{"compound": "NbRuAgAl", "space_group": "F-43m", "method": "DFT (PBE)", "volume per atom [Å3/atom]": 16}
{"compound": "AlCl3", "space_group": "R-3c", "experiment": "AlCl3 (C2/m): volume = 22.09 Å³/atom (diffraction)", "method": "AM05", "volume per atom [Å3/atom]": 21}
{"compound": "Cu2AsCl", "space_group": "P3m1", "method": "DFT (PBEsol)", "average DOS within approximately ±0.2 eV of the Fermi level [states/eV per atom]": 0.258, "mean carrier speed at the Fermi energy [10⁵ m/s]": 6.263}
{"compound": "Ca2 Cl2 N2 Si1", "space_group": "C2/m, monoclinic", "system": "at p = 2 GPa", "method": "r²SCAN+rVV10", "theoretical energy band gap [eV]": 3.4}